First-principles data

When β-silicon carbide (ε_[110] = -0.75%, uniaxial) is calculated with DFT-PBEsol, the calculated direct band gap is 4.390 eV. In the lab, unstrained SiC (cubic, F-43m) shows a smallest direct gap of 6.0 eV (300 K). When orthorhombic CHf<sub>2</sub>O<sub>6</sub> (C222) is calculated with DFT-PBEsol, the formation energy from the elements is -2.6 eV per atom. We ran DFT-PBEsol on orthorhombic Cu<sub>3</sub>In<sub>5</sub>Sn<sub>3</sub>Sb (Amm2) (constrained to the Au<sub>3</sub>In<sub>5</sub>Sn<sub>3</sub>Sb lattice) and found that its average nearest-neighbor distance is 2.812 angstrom and its average distance from the Cu site to its 8 nearest neighbors is 2.847 angstrom. We ran r²SCAN+rVV10 on rhombohedral HfSSe (R3m) and found that its volume per atom is 24 Å^3/atom. We ran SevenNet-l3i5+D3(BJ) (machine-learned potential) on potassium magnesium fluoride fluoroperovskite (biaxially strained by -0.5% in the (110) plane) (remark: without LO-TO splitting) and found that its highest Γ-point phonon frequency is 473 1/cm. In experiments on unstrained KMgF3 (cubic perovskite, Pm-3m), the highest zone-centre phonon is 498 cm⁻¹ (highest of three infrared-active f1u modes, infrared absorption). We ran DFT-PBEsol on MoSiC2 (R3m) and found that its basal-plane ρλ is 15.20 10⁻¹⁶ Ω m² and its product of resistivity and electron mean free path along the c direction is 37.03 10⁻¹⁶ Ω m². We ran HSE06@PBE on monoclinic TaNO (C2/m) and found that its calculated direct band gap is 3.788 eV. In experiments on it, the smallest direct gap is 2.59 eV (powder, optical). When hexagonal Eu<sub>5</sub>CuSb<sub>3</sub> (P6<sub>3</sub>/mcm) is calculated with PBE+U, the maximum atom-resolved spin moment is 6.750 μB.